Formula; Symmetry; Case; Functional; Remark; Result; measured
O4PdW; Cmmm; -; rev-vdW-DF2; doubtful; density of states within about 0.2 eV of the Fermi level 0.313 states/eV per atom; -
Br9CsRb2Sn3; P-3m1; -; SevenNet-0 (machine-learned potential); -; formation energy -1.3 eV/atom; -
Ni2SiO4; Fd-3m; -; DFT (PBEsol); -; largest spin moment on one atom 1.552 μB; Ni2SiO4 (Pnma): ordered moment 2.03 μB (for Ni, 2 K, neutron powder diffraction)
PtSe6Sn2; P-3m1; Al-for-Sn substitution, on 1 of 8 sublattice sites; DFT (PBE); doubtful: it includes the strain energy of another functional's geometry; substitution energy -1.0 eV; -
InN3ScY; P3m1; neutral Y monovacancy, 24-site supercell; DFT-LDA; -; "computed widest gap near the Fermi level 1.433 eV; computed gap between filled and empty levels 0.000 eV"; -
GaAlS3; R-3; Si substituting for Ga, 12.5% Si; DFT (PBE); doubtful; "net spin moment of the cell 0.250 μB; largest spin moment on one atom 0.048 μB"; -
Na2PS3; C2/m; (110) slab, 5.6 Å thick film; LAK; -; ionization potential 5.3 eV; -
GeO8SiSn2; C2; neutral Li interstitial defect, relative to the pure elements, supercell of 24 atoms; DFT (PBEsol); -; formation energy -2.2 eV; -